HfVTa4Nb4 in P-1 by DFT (LDA) (remark: doubtful: it includes the strain energy of another functional's geometry) -> E_mix (ref. VTa2Nb2 and HfTa2Nb2, both C2/m) 0.490 meV/atom
KTlS in P3m1 by DFT (LDA) -> elastic stiffness coefficient c13 17.67 GPa, elastic stiffness coefficient c33 35.17 GPa, elastic stiffness coefficient c44 12.99 GPa, VRH Poisson's ratio 0.303, polycrystalline longitudinal sound velocity 2.684 km/s, shear sound speed (polycrystalline) 1.428 km/s
BaMnSO in P21/m, ε_biax = -1% in the (010) plane by hybrid DFT (HSE06) -> calculated energy gap 3.13 eV
ZnYSn2 in P4/mmm, lattice fixed to that of MgYSn2 by hybrid DFT (HSE06) (remark: doubtful: the k-mesh, or the interpolation on it, may be too coarse) -> electronic density of states near the Fermi level (within about 0.2 eV) 0.412 states/eV per atom, average Fermi velocity 7.427 10⁵ m/s
CuCd2GaSe4 in I-42m, lattice fixed to that of CuHg2GaSe4 by r2SCAN+SOC -> calculated energy gap 0.47 eV
SrMoF6 in I4/m, -2% [110] uniaxial strain by DFT (r2SCAN) (remark: doubtful: the cells may differ in a second way, such as a distortion that only some of them made, so their differences needn't come from the stated change) -> distance from Sr to its farthest first-shell neighbor 2.433 Å
CdSbO2F in P21/m by rVV10 -> volume per atom 16.0 Å³/atom
Be2PN3 in Cmc21, pressure: 5 GPa by DFT (r2SCAN) -> calculated minimum direct band gap 5.691 eV
ordered Sr0.5Ca0.5ClBr in P-1 by SevenNet-0 (machine-learned potential) -> volume per atom 31.7 Å³/atom
NbMoN in P4/nmm by DFT (r2SCAN) -> lattice parameter a 3.091 Å, cell parameter along the c axis 7.797 Å, D_calc 9.045 g/cc, mean NN distance 2.169 Å; vs observed: a = 3.095, c = 7.799 Å
TaSe2 in R-3m, ε_biax = +3% in the (0001) plane by optPBE-vdW -> volume per atom 24.7 Å³/atom; vs observed: unstrained TaSe2 (P63/mmc): volume 21.67 Å³/atom (diffraction)
Cs2MgH4 in I4/mmm by DFT (r2SCAN) -> calculated minimum direct band gap 3.730 eV
CuCd2InS4 in I-42m by mTASK -> hole effective mass (harmonic mean over directions) 0.768 m0
ordered ZnSe0.4Te0.6 in I-4m2 by DFT (r2SCAN) -> volume per atom 26.2 Å³/atom
Ta3Pb in Cmcm by DFT (r2SCAN) (remark: without LO-TO splitting) -> highest phonon wavenumber at q = 0 (without LO–TO splitting) 186 1/cm
CuAu-type In0.5Ga0.5As, uniaxial strain ∥ [001]: +3%, transverse dimensions constant by DFT-PBEsol (remark: without LO-TO splitting) -> highest phonon wavenumber at q = 0 (without LO–TO splitting) 230 1/cm
CaZn2SiAs in I4mm by DFT (LDA) -> volume per atom 18.0 Å³/atom
Sr3NF3 in P21/m, lattice fixed to that of Ba3NF3 by DFT-PBEsol (remark: without LO-TO splitting) -> highest phonon wavenumber at q = 0 (without LO–TO splitting) 392 1/cm
TiTaNiAu in P4mm by hybrid DFT (HSE06) -> calculated energy gap 0.00 eV
WRuIr2 in I4/mmm by hybrid DFT (HSE06) (remark: doubtful: it includes the strain energy of another functional's geometry) -> E_form -0.29 eV atom⁻¹
Rb3TlCl4 in I4/mmm, ε_biax = -1.5% in the (100) plane by DFT-PBEsol -> volume per atom 33.2 Å³/atom
ordered Cd0.5Zn0.5Se0.5Te0.5 in R3m, lattice fixed to that of HgZnSeTe by DFT-PBEsol -> lowest zone-center optical phonon frequency (negative if imaginary) 35.41 1/cm
PbAl2S4 in I422 by SG4 -> volume per atom 22.2 Å³/atom
ordered Sc0.5In0.5N in Pmm2 by DFT-PBEsol -> calculated minimum direct band gap 1.401 eV
Nb5In in P4/mmm, ε_biax = +2.4% in the (001) plane by hybrid DFT (HSE06) -> volume per atom 18.9 Å³/atom
HfTiInN in P-3m1 by MACE-MPA-0 (machine-learned potential) -> elastic stiffness coefficient c44 75.53 GPa, VRH Poisson's ratio 0.276, polycrystalline longitudinal sound velocity 5.192 km/s, shear sound speed (polycrystalline) 2.888 km/s, Debye temperature (elastic) 382.1 K
Cu2Co2PtNi in P4/mmm, +1% biaxial strain in the (001) plane, other dimensions held by EAM (force field) (remark: without LO-TO splitting) -> highest phonon wavenumber at q = 0 (without LO–TO splitting) 275 1/cm
LiNbO3 in P4mm by rSCAN -> calculated minimum direct band gap 3.144 eV; vs observed: LiNbO3 (R3c): smallest direct gap 4.0 eV (single crystal, 298 K, direct transition)
ZnO, ε_biax = +1.2% in the (10-10) plane by r2SCAN+D4 -> volume per atom 11.9 Å³/atom; vs observed: unstrained ZnO (P63mc): volume 11.80 Å³/atom (diffraction)
ordered In0.5Al0.5P in P-4m2, ε_biax = -3% in the (100) plane by rMGGAC -> calculated energy gap 1.60 eV; vs observed: In0.5Al0.5P (alloy, F-43m): smallest direct gap 2.61 eV (film, 6e+17 carriers per cm³, p-type cladding layer in laser structure, photoreflectance)
Pt3Cu in P63/mmc by DFT (r2SCAN) -> bulk resistivity at room temperature 13.6 uOhm cm
hcp Fe by DFT-PBEsol -> lowest zone-center optical phonon frequency (negative if imaginary) 247.9 1/cm